| Compound | Space group | Functional | Remark | Volume [Å³/atom] | experiment |
|---|---|---|---|---|---|
| Cr2InTaO6 | R3 | HISS | doubtful: this method may have relaxed the cell to another structure than the given one | 11.6 | - |
| Cs3H2F | Cmcm | r2SCAN | - | 30.2 | - |
| LuNi2Al3 | P6/mmm | PBE | - | 15.5 | - |
| La2HfRh4Si3 | P-4m2 | BEEF-vdW | - | 18.8 | - |
| Au4Ag2Li3 | C2/m | HSE06 | - | 16.5 | - |
| Hf2Pd3Ag | P4mm | LDA | - | 16.3 | - |
| NbB2 | P63/mmc | PET-OMAD-S (machine-learned potential) | - | 9.7 | - |
| YLi2Sn2 | P4/nmm | HSE06 | - | 21.6 | - |
| Ir4Rh4Zn4Al3Ge | P-42m | r2SCAN | - | 13.4 | - |
| ScIn3AlN5 | R3m | HISS | - | 14.0 | - |
| CaMgTi2O6 | Pmn21 | MACE-MPA-0 (machine-learned potential) | - | 10.9 | - |
| keatite (SiO2) | P43212 | PBEsol | - | 14.3 | volume = 13.34 Å³/atom (diffraction) |